| formula | space group | method | remark | result | expt. |
|---|---|---|---|---|---|
| PbZrO4 | P2_12_12, No. 18 | HSE06 | - | calculated minimum direct energy gap 2.78 eV | - |
| Mg2ZnTe3 | Imm2, No. 44 | HSE06 | - | calculated minimum direct energy gap 2.87 eV | - |
| CaAlTaO5 | C2/c, No. 15 | HSE06 | - | calculated minimum direct energy gap 5.69 eV; crystallographic density Dx 5.38 g cm⁻³; energy above the lowest-energy combination of other phases -7 meV/atom | - |
| InAl2N3 | Cmc21 | r²SCANh | - | calculated minimum direct energy gap 3.49 eV; calculated energy gap including spin-orbit interaction 3.49 eV; crystallographic density Dx 4.95 g cm⁻³; energy above the lowest-energy combination of other phases 8 meV/atom | - |
| SrZn2N2 | P-3m1, No. 164 | HSE06 | - | calculated minimum direct energy gap 1.65 eV; crystallographic density Dx 6.09 g cm⁻³; energy above the lowest-energy combination of other phases 14 meV/atom | band gap 1.6 eV (powder) |
| Pb2SeI2 | R-3m | HSE06+D3 | - | calculated minimum direct energy gap 1.76 eV; calculated energy gap including spin-orbit interaction 1.04 eV; crystallographic density Dx 7.12 g cm⁻³; energy above the lowest-energy combination of other phases 9 meV/atom | - |
| SiNCl | Pca2_1, No. 29 | HSE06 | - | calculated minimum direct energy gap 7.08 eV | - |
| La3SbN2 | Pmmn, No. 59 | HSE06 | - | calculated minimum direct energy gap 0.18 eV | - |
| CaBi2Ta2O9 | I4/mmm | HSE06 | - | calculated minimum direct energy gap 4.06 eV; crystallographic density Dx 8.62 g cm⁻³; energy above the lowest-energy combination of other phases 55 meV/atom | - |
| Sc2SnTe4 | Pnma, No. 62 | HSE06 | - | calculated minimum direct energy gap 1.30 eV | - |
| Ge4Se9 | Pca2_1, No. 29 | HSE06 | - | calculated minimum direct energy gap 2.32 eV | - |
| PrY3S6 | P21/m | HSE06 | 4f levels left out | calculated minimum direct energy gap 1.81 eV | - |
| Cd4GeS6 | Cc, No. 9 | HSE06 | - | calculated minimum direct energy gap 2.43 eV | band gap 2.49 eV (single crystal, direct, photocurrent quantum yield spectra) |
| MgMnTe2 | I-42d | HSE06 | - | calculated minimum direct energy gap 3.32 eV | - |
| GeSeS | P2_1/c, No. 14 | HSE06 | - | calculated minimum direct energy gap 2.99 eV | - |
| HfMoO4 | C2/m | HSE06 | - | calculated minimum direct energy gap 1.90 eV | - |